Calculated properties

crystal & space group & method & remark & E_form [eV/atom] & lab value \\
\hline
monoclinic MoWP3Sb & Cm & PET-MAD-S 1.6 (machine-learned potential) & - & -0.25 & - \\
hexagonal Sn3CoHf5 & P63/mcm & PET-OMat-S (machine-learned potential) & - & -0.40 & - \\
orthorhombic stannous oxide & Pmn21 & SevenNet-l3i5 (machine-learned potential) & doubtful: it includes the strain energy of another functional's geometry & -1.18 & SnO (P4/nmm): formation enthalpy = -280.7 kJ/mol, or -1.455 eV/atom (298 K) \\
Pb3Sn & R3m & SevenNet-l3i5 (machine-learned potential) & - & 0.18 & - \\
monoclinic Al3Ga3N5As & Cm & PET-OMat-S (machine-learned potential) & - & -0.68 & - \\
orthorhombic Zr3GeO8 & Amm2 & DFT-PBEsol & - & -2.99 & - \\
orthorhombic Al4Cu2NiPt & Pmmm & DFT-PBEsol & - & -0.53 & - \\
orthorhombic ordered Hf0.5Ti0.5O2 & Pmmm & DFT-PBE & doubtful: it includes the strain energy of another functional's geometry & -3.21 & HfTiO4 (orthorhombic alpha-PbO2 type, disordered, Pbcn): formation enthalpy = -2034 kJ/mol (powder, 298 K, oxide-melt solution calorimetry with tabulated oxide enthalpies) \\
WTi3 & R-3m & DFT-PBEsol & - & 0.03 & - \\
trigonal BiAuSe2 & P3m1 & revPBE+D3(BJ) & - & 0.11 & - \\
alpha-Al2O3 & R-3c & DFT (LDA) & doubtful: it includes the strain energy of another functional's geometry & -3.39 & formation enthalpy = -400.4 kcal/mol (α, 298.16 K) \\
orthorhombic calcium fluoride & - & PW91 & - & -3.90 & CaF2 (fluorite, Fm-3m): formation enthalpy = -1214 kJ/mol (298 K) \\
CaMgPt3O8 & R3m & DFT (LDA) & - & -1.64 & - \\
trigonal Al3YB2N6 & P3m1 & PET-MAD-S 1.6 (machine-learned potential) & - & -1.03 & - \\
AgMo6S8 Chevrel phase & - & PET-OMat-S (machine-learned potential) & - & -0.66 & - \\
orthorhombic LiGe2C4 & Amm2 & PET-OMAD-S (machine-learned potential) & doubtful: it relaxed to a cell whose proportions differ from the given one's by over 8% & 0.59 & - \\
monoclinic VNb3Ti2N6 & Cm & DFT-r2SCAN & doubtful: it includes the strain energy of another functional's geometry & -1.43 & - \\
rhombohedral LiBrF6 & R-3 & SevenNet-l3i5 (machine-learned potential) & doubtful: it relaxed to a cell whose proportions differ from the given one's by over 8% & -1.46 & - \\
tetragonal Sn4Fe9Ba & I4/mcm & DFT-PBE & - & 0.02 & - \\
rhombohedral ordered Sn0.4Si0.6C & R3m & MACE-MPA-0 (machine-learned potential) & - & 0.25 & - \\
rhombohedral SnCdSe2Te & R3m & rVV10 & - & -0.26 & - \\
orthorhombic Al3P2As & Imm2 & DFT-PBE & - & -0.62 & - \\
Ga5AlN6 & R3 & DFT (LDA) & doubtful: it includes the strain energy of another functional's geometry & -0.94 & - \\
hexagonal ordered Ta0.25Nb0.75C & P-6m2 & PET-OMAD-S (machine-learned potential) & - & -0.43 & - \\
monoclinic NbAlLu4O10 & Cc & DFT-r2SCAN & doubtful: it includes the strain energy of another functional's geometry & -3.49 & - \\
orthorhombic Sn2NiAu2Pd3 & Pmm2 & SevenNet-0 (machine-learned potential) & - & -0.28 & - \\
trigonal MoWSe3Te & P3m1 & DFT-PBE & doubtful: it includes the strain energy of another functional's geometry & -0.44 & - \\
rhombohedral ZnEuTe2 & R-3m & MACE-MPA-0 (machine-learned potential) & - & -0.86 & - \\
rhombohedral ordered In0.5Ga0.5O & R3m & SevenNet-0 (machine-learned potential) & doubtful: it includes the strain energy of another functional's geometry & -1.39 & - \\
monoclinic ordered In2Te2.5S0.5 & Cm & DFT-r2SCAN & - & -0.48 & - \\
tetragonal SnCdAu2S4 & I-42m & DFT-r2SCAN & - & -0.28 & - \\
T′-PdLa2O4 & - & DFT-PBE & doubtful: it includes the strain energy of another functional's geometry & -2.60 & - \\